Calculated properties

compound, space group, case, functional, remark, result, lab value
NiAs-type barium oxide, P63/mmc, "-2.4% (11-20) biaxial strain, out-of-plane dimension fixed", r2SCAN, -, median energy of optical transitions 8.308 eV; ΔE vs. the undeformed cell 14.95 meV atom⁻¹; mean in-plane stress (negative in compression) -4.740 GPa, -
DyHO2, P21/m, -, r2SCAN, -, volume per atom 11.1 Å³ per atom, -
Sr2PtCd3Ga4, P-4m2, -, HISS, -, volume per atom 23.0 Å³ per atom, -
C6H5NO3, P21/m, under 4 GPa pressure, HSE06+D3, -, longest C bond length in the first coordination shell 1.486 Å; volumetric strain -15.71 %, -
RuGa2, Fddd, "+1% (001) biaxial strain, out-of-plane dimension fixed", HSE06, -, computed smallest direct gap 1.528 eV; ΔE vs. the undeformed cell 2.932 meV atom⁻¹; mean in-plane stress (negative in compression) 3.682 GPa, -
cubic CsSnCl3, Pm-3m, -, MACE-MPA-0 (machine-learned potential), -, K0 22 GPa, -
Ti2Cu3, P4/nmm, "+3.6% (001) biaxial strain, out-of-plane dimension fixed", PBEsol, -, magnetic moment per atom 0.06 μB per atom, -
carbon ditelluride (CTe2), Pbcn, -, HSE06+D3, -, crystal density 3.829 g/cc; mean distance to the closest neighbouring atom 1.896 Å; lattice constant a 6.622 Å; b-axis lattice constant 8.580 Å; unit cell dimension c 8.158 Å; average distance from the Te site to its first coordination shell 1.896 Å, -
K2CdTiO4, I-4, +1.12% [001]/[110] shear strain, r2SCAN, -, conduction-band effective mass 0.69 m_e, -
Mg5STe4, Imm2, -, PET-OMat-S+D3(BJ) (machine-learned potential), -, volume per atom 30.5 Å³ per atom, -
ScTa3, Fm-3m, -, RPA@r2SCAN, doubtful: it includes the strain energy of another functional's geometry, heat of formation 0.24 eV per atom, -
Pd2AuSn, P4/mmm, -, MACE-MPA-0 (machine-learned potential), -, heat of formation -0.36 eV per atom, -
Fr2PtF6, Fm-3m, in the Fr2NiF6 lattice, r2SCAN, -, median energy of optical transitions 12.37 eV, -
Ga2Al6P6BiSb, Cm, under 1 GPa pressure, r2SCAN, "doubtful: the average over energy may be far from the value at the Fermi level itself, and can even change the other way", DOS near EF (about ±0.4 eV) 0.074 states/eV per atom, -
Mg2ZrTiO6, R3, -, GW (G0W0 from PBEsol), -, computed band gap Eg 5.72 eV, -
Zr3GeO8, I-42m, -, r2SCAN, -, volume per atom 11.0 Å³ per atom, volume = 10.91 Å³/atom (diffraction)
face-centered cubic tantalum, -, -, optB88-vdW, doubtful: the cell is unstable against strain in DFT, single-crystal elastic constant C11 112.0 GPa; single-crystal elastic constant C12 230.7 GPa; single-crystal elastic constant C44 54.89 GPa, -
IrGe, P63mc, -, WC, -, DOS near EF (about ±0.2 eV) 0.551 states/eV per atom; mean Fermi velocity ⟨vF⟩ 5.594 10⁵ m/s, -
ZrCoNi, Cmcm, -, PBEsol, -, heat of formation -0.38 eV per atom, -
Ca3Ag2Al, P4/mmm, -, HSE06, -, DOS near EF (about ±0.2 eV) 0.557 states/eV per atom, -
WNi2, I4/mmm, -, HSE06, -, heat of formation 0.09 eV per atom, -
U2RhMg8, P4/mmm, -, PBEsol+SOC, -, magnetic moment per atom 0.52 μB per atom, -
HfZr2Se6, P-31c, -, LDA, -, computed band gap Eg 0.35 eV, -
bismuth diselenide (BiSe2), P-1, under 2 GPa pressure, HSE12+SOC, -, computed band gap Eg 0.40 eV, -